| crystal | space group | system | functional | atomic volume [Å³/atom] | experiment |
|---|---|---|---|---|---|
| B1 plutonium antimonide | - | - | SevenNet-0 (machine-learned potential) | 31 | volume = 30.39 Å³/atom (diffraction) |
| C$_7$H$_5$NO$_5$ | P-1 | -1.5% biaxial strain in the (001) plane | r2SCAN+D3(BJ)-ATM | 10 | unstrained C7H5NO5 (P-1): volume = 10.21 Å³/atom (298 K, diffraction) |